Lattice constant a, by material and method

1T-VTe2. Calculations give 3.698 Å with r2SCAN+D3(BJ), 3.557 Å with PBEsol and 3.617 Å with rev-vdW-DF2. In the lab it is 3.689 Å (CdI2 type).

CaCuAs (P63/mmc). Calculations give 4.137 Å with PBEsol and 4.157 Å with r2SCAN. In the lab it is 4.184 Å (X-ray diffraction) and 4.188 Å (powder XRD).

Ir2ZnB2 (I4/mmm). Calculations give 2.989 Å with PBE and 2.955 Å with PBEsol. In the lab it is 2.963 Å (diffraction).

D023 HfAl3 (I4/mmm). Calculations give 4 Å with PBE, 3.929 Å with LDA and 3.973 Å with r2SCAN. In the lab it is 3.98 Å (ZrAl3 type (DO23), slightly Al-rich) and 3.988 Å (diffraction).

Cs2CuO2 (I4/mmm). Calculations give 4.289 Å with PBEsol. Measurements give 3.977 Å (diffraction).

CsICl2 (R-3m). Calculations give 6.341 Å with r2SCAN, 6.199 Å with PBEsol and 6.002 Å with LDA. In the lab it is 6.33 Å (F5_1), 6.326 Å (diffraction) and 6.328 Å (CsCl2I type, 299 K).

Ba2YFe3O8 (P4/mmm). Calculations give 3.911 Å with r2SCAN and 3.95 Å with PBE+U. Experiment gives 3.917 Å (295 K, neutron powder diffraction).

Ag5Pb2O6 (P-31m). Calculations give 5.948 Å with r2SCAN, 5.913 Å with PBEsol and 6.056 Å with PBE. Experiment gives 5.932 Å and 5.941 Å (diffraction).

w-BN (P63mc). Calculations give 2.535 Å with HSE06, 2.546 Å with r2SCAN and 2.542 Å with PBEsol. Experiment gives 2.55 Å (wurtzite, 300 K) and 2.553 Å (wurtzite, XRD).

AgScO2 (R-3m). Calculations give 3.148 Å with LDA and 3.56 Å with PBEsol. Experiment gives 3.211 Å (3-layer polytype, powder).

ThGeO4 (I41/amd). Calculations give 7.259 Å with r2SCAN. Experiment gives 7.24 Å (powder diffraction refinement) and 7.23 Å (diffraction).

fluorite AmO2. Calculations give 5.328 Å with PBEsol. Experiment gives 5.38 Å (fluorite, 298 K) and 5.374 Å (cubic).

Ta3AlC2 MAX phase. Calculations give 3.064 Å with LDA, 3.101 Å with PBE and 3.077 Å with PBEsol. In the lab it is 3.09 Å (MAX phase), 3.1 Å (293 K, diffraction) and 3.09 Å (293 K, diffraction).

A15 W. Calculations give 5.053 Å with r2SCAN, 5.032 Å with PBEsol and 5.077 Å with PBE. Measurements give 5.048 Å (A15, 293 K) and 5.04 Å (β, cubic).

HfV2Ga4 (I4/mmm). Calculations give 6.405 Å with r2SCAN. Measurements give 6.45 Å (experimental value quoted from Grin et al.) and 6.432 Å.

PrCoGe (P4/nmm). Calculations give 4.04 Å with PBEsol. Experiment gives 4.149 Å (diffraction) and 4.181 Å (PbFCl type).